Simulation summary

Q: What does HSE06 give for CsScCdF6 [P312] (remark: doubtful)?
A: The directional harmonic mean hole mass ⟨1/mh*⟩⁻¹ is 6.528 mₑ.

Q: What does GFN1-xTB (tight binding) give for Ge [I4/mmm]?
A: The V/N is 18.4 Å³ per atom.
When Ge (Fd-3m) is measured, the volume is 22.64 Å³/atom (298 K, diffraction).

Task: estimate the PET-OMAD-S (machine-learned potential) result for Mg2NbN3 [C2/c].
Answer: enthalpy of formation -1.14 eV atom⁻¹

Q: What does HSE06 give for K2YBiS4 [P2/m] (+2.25% [100] uniaxial strain)?
A: The computed minimum direct band gap is 3.014 eV, the strain energy per atom is 3.179 meV per atom and the axial stress under uniaxial loading (tensile positive) is 1.717 GPa.

Q: What does LC-ωPBE give for half-Heusler NaCdAs?
A: The computed band gap Eg is 4.48 eV.

Q: What does PBEsol+DMFT give for MoP [P63/mmc]?
A: The largest long-lived d-shell local moment in the paramagnetic state is 0.098 μB, the largest instantaneous d-electron local moment is 1.724 μB and the quasiparticle mass renormalisation is 1.107.

Q: What does PBEsol give for BeTe [P42/mnm]?
A: The mean high-frequency relative permittivity is 7.141, the long-wavelength index of refraction (isotropic average) is 2.672 and the birefringence (ne − no) is -0.053.
As measured, BeTe (F-43m) has an electronic permittivity of 6.9 and a refractive index of 2.65 (at 589 nm).

Task: estimate the PET-OMAD-S (machine-learned potential) result for HfTe4 [P4/mcc] (remark: without LO-TO splitting).
Answer: highest Γ-point phonon frequency 175 cm^-1

Q: What does PBEsol give for Mo2Al3 [C2/m]?
A: The B0 is 167 GPa.

Q: What does HISS give for Na2NiZnO4 [P2/m]?
A: The V/N is 9.9 Å³ per atom.

Task: estimate the r2SCANh result for rutile SnO2 [P4_2/mnm] (+3.6% [001] uniaxial strain, lateral dimensions fixed).
Answer: computed band gap Eg 2.10 eV
When unstrained SnO2 (P42/mnm) is measured, the band gap is 3.6 eV (bulk).

Task: estimate the HSE06 result for Li5Pt [P-62m] (remark: without LO-TO splitting).
Answer: highest Γ-point phonon frequency 459 cm^-1